Pb3C2Ge (space group P3m1) by DFT (PBEsol) (remark: doubtful: it includes the strain energy of another functional's geometry) → formation energy from the elements 1.2 eV atom⁻¹
ordered GeTe0.5Se0.5, 2D sheet, uniaxial Δa/a0 = +2% at fixed transverse dimensions, with a the shortest lattice vector by DFT-LDA → IP 4.9 eV
zinc silicon nitride (ZnSiN2) (space group P3m1), biaxially strained by +1.2% in the (0001) plane by DFT (PBE) (remark: without LO-TO splitting) → highest optical phonon frequency at Γ 972 cm-1
rutile titania (space group P4_2/mnm), +1% axial strain in the [001] direction by GFN1-xTB (tight binding) → volume 9 Å³ per atom; vs expt.: unstrained TiO2 (P42/mnm): volume 10.40 Å³/atom (diffraction)
ordered Mg0.5Zn0.5O (space group C2/m) by HSE06@PBE → calculated band gap 3.9 eV; vs expt.: Mg0.5Zn0.5O (alloy, P63mc): band gap 4.5 eV (film)
hexagonal molybdenum ditelluride, biaxially strained by +1.5% in the (0001) plane by HSE06@PBE → calculated band gap 1.0 eV; vs expt.: unstrained MoTe2 (2H, P63/mmc): band gap 0.88 eV (300 K, infrared measurement at ambient conditions)
tetragonal CuMnAs (space group P4/nmm) by DFT-LDA → N(E) within ~0.2 eV of EF 0.328 states/eV per atom, largest local spin magnetic moment μ_spin 3.127 Bohr magnetons; vs expt.: CuMnAs (tetragonal Cu2Sb type, P4/nmm): ordered moment 3.6 μB (film, for Mn, 300 K, neutron diffraction)
FeRuBi2O6 (space group C2/m) by r2SCAN meta-GGA → N(E) within ~0.2 eV of EF 0.363 states/eV per atom, degree of spin polarisation around EF -84.38 %, largest local spin magnetic moment μ_spin 3.943 Bohr magnetons
SnLi2Mg (space group Fm-3m) by DFT (PBE) → N(E) within ~0.2 eV of EF 0.233 states/eV per atom, average Fermi velocity 8.035 10⁵ m/s
BaSrRu2O6 (space group Imm2) by revPBE → magnetization M 0.4 μB/atom
GeTi2O6 (space group C222) by DFT (PBEsol) (remark: doubtful) → electron effective mass m* 1.57 m_e
KAuSeO6 (space group P312), at 4 GPa by DFT (PBE) → (V − V0)/V0 -7.390 %
MgZn4O5 (space group P63mc) by SevenNet-l3i5 (machine-learned potential) → formation energy from the elements -1.7 eV atom⁻¹
lacunar spinel GaV4Se8 (space group F-43m) by HSE06 hybrid DFT → magnetization M 0.4 μB/atom; vs expt.: GaV4Se8 (rhombohedral distorted lacunar spinel, R3m): saturation moment per atom 0.06538 μB (1.8 K, SQUID magnetometry)
Bi3SbS6, 2D sheet by HSE06 hybrid DFT (remark: doubtful) → conduction band minimum below the vacuum level 5.1 eV
SnHfTe4 (space group I-4), +2.4% biaxial (001) strain at constant perpendicular cell length by optB88-vdW → electron effective mass m* 0.62 m_e
La2Au2GeIn (space group P3m1), +3% uniaxial strain along [1-100] by DFT (PBE) → N(E) within ~0.2 eV of EF 0.662 states/eV per atom, strain energy Es 3.370 meV/atom, tension-positive uniaxial stress 1.312 GPa
GaBN2 (space group P-4m2) by PET-OMAD-S+D3(BJ) (machine-learned potential) (remark: without LO-TO splitting) → highest optical phonon frequency at Γ 933 cm-1
Sn3BaO4, 2D sheet by DFT (PBE) (remark: doubtful) → conduction band minimum below the vacuum level 1.2 eV
Al2Ni (space group P-3m1) by EAM (force field) (remark: doubtful: it relaxed to a cell whose proportions differ from the given one's by over 8%) → volume 15 Å³ per atom
Hf2CN (space group P4/mmm), biaxially strained by -0.8% in the (001) plane by DFT (PBE) → lowest optical-branch frequency at the BZ center (negative for an imaginary mode) 153.4 cm-1
GeHf2N4 (space group Pm) by DFT (PBE) → volume 15 Å³ per atom
ordered Co2Hf0.5Zr0.5Si2 (space group C2/m), biaxially strained by -1% in the (010) plane by WC → N(E) within ~0.2 eV of EF 0.539 states/eV per atom
ordered In0.5Ga0.5S0.5Se0.5 (space group R3m) by DFT (PBEsol) → electron effective mass m* 0.11 m_e
SnCu (space group P6/mmm), biaxially strained by -1.2% in the (0001) plane by DFT (PBEsol) → N(E) within ~0.2 eV of EF 0.407 states/eV per atom, strain energy Es 2.056 meV/atom, average in-plane stress (tensile positive) -1.128 GPa
aluminum oxide (Al2O3) (space group Pna2_1), +2.4% biaxial (010) strain at constant perpendicular cell length by DFT (PBE) (remark: doubtful) → hole effective mass (harmonic mean over directions) 2.959 m_e
AlInMg3O6 (space group R3m) by SevenNet-l3i5 (machine-learned potential) → polycrystalline shear modulus in the Voigt-Reuss-Hill approximation 53.97 GPa, aggregate Young's modulus Y (VRH) 142.5 GPa, elastic tensor component C11 206.9 GPa, elastic tensor component C12 104.2 GPa, elastic tensor component C13 85.69 GPa, elastic tensor component C33 223.2 GPa
AgCu3NiCo3 (space group P-6m2) by DFT (PBE) → N(E) within ~0.2 eV of EF 0.840 states/eV per atom, degree of spin polarisation around EF -62.89 %, largest local spin magnetic moment μ_spin 1.635 Bohr magnetons
Co3HgMg2O6 (space group P3m1) by DFT (PBE) → formation energy from the elements -1.2 eV atom⁻¹
GeSiO4 (space group Cmmm), +2% uniaxial strain along [010] by PET-OMat-S (machine-learned potential) → volume 9 Å³ per atom
MnNaKF4 (space group I4mm) by r2SCAN meta-GGA → magnetization M 0.0 μB/atom
PbMgS2 (space group Pmmn), +1% axial strain in the [100] direction by PBE+D3(BJ) → calculated band gap 1.2 eV